DFT results

Within r2SCAN+U, V2O3 [Ibca] is found to have a cell volume per atom of 10.4 Å3/atom. As measured, V2O3 (R-3c) has a volume of 9.88 Å³/atom (diffraction). Within r2SCAN+rVV10, ZnGa2ON2 [P3m1, no. 156] is found to have a cell volume per atom of 11.4 Å3/atom. Within r2SCAN+rVV10, SnGeTe2 [P63mc, no. 186] is found to have a cell volume per atom of 30.5 Å3/atom. Cu3WO6 [Pa-3, no. 205] was studied in r2SCAN+U, where its cell volume per atom equals 11.8 Å3/atom. Experimentally, it has a volume of 11.75 Å³/atom (diffraction). BaGe2Te5 [R32, no. 155] was studied in r2SCAN+rVV10, where its cell volume per atom equals 37.2 Å3/atom. Within optB86b-vdW, Bi(OH)Te·2H2O [Cm, no. 8] is found to have a cell volume per atom of 14.4 Å3/atom. Within DFT (r2SCAN), KGeNbO5 [Pna21, no. 33] is found to have a cell volume per atom of 15.6 Å3/atom. Within DFT (r2SCAN), CrMnSi4 [P2, no. 3] is found to have a cell volume per atom of 11.6 Å3/atom.